Compound  Symmetry  System  measured  Functional  Remark  Result
V$_{3}$Cr$_{4}$  R-3  -  -  DFT-r2SCAN  -  a-axis lattice constant 10.80 Å; unit-cell parameter c 4.997 Å
SrHfSb$_{2}$  R-3m  -  -  PET-OMat-S (machine-learned potential)  -  min. optical phonon freq. at Γ (imag. as negative) 82.50 cm^-1
BaMgB2O5  C2  -  -  DFT-r2SCAN  -  a-axis lattice constant 6.407 Å; b 9.219 Å; unit-cell parameter c 4.035 Å
RbCuO2  #15  substitutional K impurity at the Rb site, site fraction 1/8  -  DFT (LDA)  doubtful: it includes the strain energy of another functional's geometry  energy of substitution 0.0 eV
WMo2VSe8  Pmm2  neutral H interstitial, 24-atom cell  -  DFT-HSE06  -  mean density of states in a window of roughly ±0.4 eV centred on E$_{F}$ 0.170 states/eV per atom
Mg3Cu8Zn  Cm  neutral Zn-on-Cu antisite (site 2 of 6), 36-atom cell  -  DFT-r2SCAN  -  mean density of states in a window of roughly ±0.4 eV centred on E$_{F}$ 0.360 states/eV per atom
Ni4Si  I4/m  -  -  DFT-PBEsol  -  V/N 10 A^3/atom
SrAl$_{4}$O$_{7}$  C2/c  Hf substitutional on Al (Hf$_{\mathrm{Al}}$) (site 2 of 2), 1-in-8 replacement  -  DFT-HSE06  doubtful  energy of substitution 2.0 eV
BeCd2ZnS4  R3m  -  -  DFT-PBEsol  -  direction-averaged hole mass m$_{h}$ (harmonic mean) 0.433 m_e; G$_{Hill}$ 23.84 GPa; isotropic Young's modulus in the Voigt–Reuss–Hill (VRH) scheme 64.16 GPa; C11 96.78 GPa; C12 48.43 GPa
ScHfRhCo  F-43m  Ir substitutional on Rh (Ir$_{\mathrm{Rh}}$), 1-in-8 replacement  -  DFT-r2SCAN  -  mean density of states in a window of roughly ±0.4 eV centred on E$_{F}$ 0.395 states/eV per atom; spin polarization ratio near the Fermi energy 50.65 %; total spin moment per cell 8.258 Bohr magnetons; highest spin magnetic moment among all atomic sites 1.444 Bohr magnetons
4H-SiC  -  Na substitutional on Si (Na$_{\mathrm{Si}}$) (site 2 of 2), 1-in-16 replacement  undoped SiC (4H, P63mc): band gap = 3.2 eV (scanning tunnelling spectroscopy)  PBE0  doubtful  theoretical largest energy gap near the Fermi level 0.966 eV; total spin moment per cell 0.500 Bohr magnetons; highest spin magnetic moment among all atomic sites 0.120 Bohr magnetons
Ta$_{5}$Si$_{3}$  Fmmm  Al substitutional on Si (Al$_{\mathrm{Si}}$) (10-fold site), 1-in-12 replacement  -  r2SCAN+SOC  -  mean density of states in a window of roughly ±0.4 eV centred on E$_{F}$ 0.311 states/eV per atom
Sr$_{2}$Rh$_{4}$AgSb$_{3}$  P-4m2  Pd substitutional on Rh (Pd$_{\mathrm{Rh}}$) (site 1 of 3), 1-in-16 replacement  -  DFT-r2SCAN  -  a-axis lattice constant 4.489 Å; unit-cell parameter c 10.76 Å; avg. dopant–NN distance (4 neighbors) 2.674 Å; ΔV/V (per-atom volumes) 0.661 %
Au$_{3}$AgIn$_{5}$(100)  I-4m2  4.6-Å-thick slab  -  DFT-r2SCAN  -  E$_{vac}$ − E$_{F}$ 4.2 eV
Ca3Zn2Si4  C2/m  -  -  DFT-HSE06  doubtful: it includes the strain energy of another functional's geometry  E$_{f}$ -0.4 eV atom⁻¹
Zr$_{2}$MoB$_{6}$  P6/mmm  Ti substitutional on Zr (Ti$_{\mathrm{Zr}}$), 1-in-12 replacement  -  DFT-r2SCAN  doubtful: it includes the strain energy of another functional's geometry  energy of substitution 0.0 eV
Cr$_{3}$WMo$_{2}$C$_{6}$  P3m1  -  -  DFT-PBEsol  -  mean density of states in a window of roughly ±0.4 eV centred on E$_{F}$ 0.297 states/eV per atom
In3GaN4  R-3m  (11-20) surface, 6.4 Å film  -  DFT-r2SCAN  -  nearest-neighbor distance averaged over all atoms 2.104 Å; film thickness measured between the outermost atomic centers 4.987 Å; shortest interatomic distance 1.899 Å
TaCo$_{5}$(100)  Cmmm  3.6-Å-thick slab  -  DFT-HSE06  doubtful: it includes the strain energy of another functional's geometry  surface energy γ 1.9 J/m²
Sc$_{2}$Co$_{3}$Ga  R-3m  -  -  DFT-r2SCAN  doubtful: a missing or small moment may come from starting with too little spin, or none  mean density of states in a window of roughly ±0.4 eV centred on E$_{F}$ 1.205 states/eV per atom
In$_{3}$P$_{2}$As(010)  Cc  12.6-Å-thick slab  -  MACE-MPA-0 (machine-learned potential)  -  surface energy γ 0.5 J/m²
Cu$_{2}$HfS$_{3}$(100)  P2$_{1}$/m  12.1-Å-thick slab  -  DFT-HSE06  -  conduction band minimum below the vacuum level 4.0 eV
Pd3Te2  R32  (0001) surface, 5.3 Å film  -  r2SCAN+rVV10  -  mean density of states in a window of roughly ±0.2 eV centred on E$_{F}$ 0.749 states/eV per atom
Ba$_{4}$GeBr$_{4}$(110)  C2/m  13.5-Å-thick slab  -  DFT-r2SCAN  -  conduction band minimum below the vacuum level 1.9 eV
Al8P5Bi2As  Pm  -  -  LC-ωPBE  -  theoretical band gap 4.7 eV
ScPdAuAg  I-4m2  neutral vacant Ag site (Vac$_{\mathrm{Ag}}$), 32-site supercell  -  HSEsol  -  mean density of states in a window of roughly ±0.4 eV centred on E$_{F}$ 0.355 states/eV per atom
SmNi3Ge3  #139  neutral Ge vacancy (4-fold site), 28-atom simulation cell, with respect to the elemental phases  -  MACE-MPA-0 (machine-learned potential)  -  E$_{form}$ 1.8 eV
CuBC$_{4}$N$_{4}$  P-43m  Ga substitutional on C (Ga$_{\mathrm{C}}$), 1-in-16 replacement  -  DFT-PBEsol  -  total spin moment per cell 0.999 Bohr magnetons; highest spin magnetic moment among all atomic sites 0.373 Bohr magnetons
La$_{2}$Ir$_{4}$GeAs$_{3}$  P-4m2  Sn substitutional on Ge (Sn$_{\mathrm{Ge}}$), 1-in-4 replacement  -  DFT-HSE06  -  energy of substitution 1.0 eV
AgCu$_{2}$SbTe$_{4}$  I-42m  neutral vacant Ag site (Vac$_{\mathrm{Ag}}$), 40-site supercell  -  DFT-r2SCAN  -  average outward breathing displacement of the defect's nearest neighbours -0.158 Å; maximum atomic displacement in the host lattice 0.166 Å
YB$_{4}$  P4/mbm  Te substitutional on B (Te$_{\mathrm{B}}$) (site 2 of 3), 1-in-32 replacement  -  DFT-PBEsol  -  energy of substitution 5.1 eV
InPd$_{4}$Bi$_{3}$  Imm2  -  -  PET-MAD-S 1.6 (machine-learned potential)  -  Debye temperature Θ$_{D}$ from the average sound velocity 161.5 K